| crystal | symmetry | theory | remark | result | lab value |
|---|---|---|---|---|---|
| C5H2F2N2O3 | P21/c | r²SCAN+rVV10 | - | volume 10.5 Å³/atom | volume = 11.48 Å³/atom (295 K, diffraction) |
| Cu6VWSe8 (copper vanadium tungsten selenide) | F-43m | r²SCAN | - | effective density of valence states at 300 K 1.7e+20 per cm³; distance to the next valence band of its spin 1.12 eV; distance to the valence top of the other spin 0.99 eV | - |
| Rb3Al2P3O12 | Cmc21 | r²SCAN | - | gap slope with pressure 106 meV/GPa; computed gap slope with log volume -3.30 eV; computed least direct gap slope with log volume -3.31 eV; hydrostatic bulk modulus 31.0 GPa | - |
| C2H24Co2N22O8 | P-1 | r²SCAN+rVV10 shifted to the HSE06 gap | - | refractive index at long wavelengths 1.82; electronic permittivity 3.31; refractive index at 589 nm 1.88; birefringence at long wavelengths 0.341; birefringence at 589 nm 0.419; Abbe number 17 | - |
| intermetallic Sr3ScZn4 | P4/mmm | r²SCAN | - | colour CIELAB (L*) 77; colour CIELAB (a*) 1; colour CIELAB (b*) -1; colour CIELAB (C*) 2 | - |
| KCu(HSeO3)2Br | P2/c | r²SCAN | - | computed band gap 1.15 eV | - |
| intermetallic Au4In3Sn3 | P3m1 | r²SCAN | - | interband ε2 (0.5 eV) 111; interband ε2 (0.75 eV) 59; interband ε2 (1 eV) 46; interband ε2 (1.25 eV) 54; interband ε2 (1.5 eV) 42; interband ε2 (2 eV) 24 | - |
| intermetallic VRhPd | I4mm | r²SCAN | - | states at the Fermi level 0.72 per eV per atom | - |
| Ag5Zn6 | Immm | r²SCAN | - | absorption of a small sphere in water (400 to 700 nm) 15 μm²/μm³; absorption of a small sphere in water (700 to 1350 nm) 2.0 μm²/μm³ | - |
| BaZnAm2O5 (barium zinc americium oxide) | I4/mcm | r²SCAN | - | site moments (Am) 5.35 μB | - |
| La7PtBr12 (lanthanum platinum bromide) | R-3 | r²SCAN+rVV10 | - | states at Fermi level with spin-orbit coupling 0.26 per eV per atom | - |
| intermetallic ZrRhPdAu | Pmmm | r²SCAN | - | elastic constant (C11) 287 GPa; elastic constant (C12) 165 GPa; elastic constant (C13) 150 GPa; elastic constant (C22) 289 GPa; elastic constant (C23) 146 GPa; elastic constant (C33) 279 GPa | - |
| intermetallic Hf6VBi2 | P-62m | r²SCAN | - | electrons per atom (filled shells, Bi 6p) 3.6; band centre from the Fermi level (filled shells, Bi 6p) -3.85 eV | - |
| ScTa2B6 (scandium tantalum boride) | P6/mmm | r²SCAN | - | interband ε2 (3 eV) 13; interband ε2 (5 eV) 8.2 | - |
| Li5CrI8 (lithium chromium iodide) | Cmmm | r²SCAN+U+rVV10 | - | site moments (Cr) 3.22 μB | - |
| TiTe (titanium telluride) | P4/nmm | r²SCAN+rVV10 | metallic, and in good metals electrons carry most of the heat | bulk over shear modulus 1.37; longitudinal sound speed 3.90 km/s; transverse sound speed 2.37 km/s; mean sound speed 2.62 km/s; Debye temperature 276 K; minimum lattice thermal conductivity 0.60 W/(m K) | - |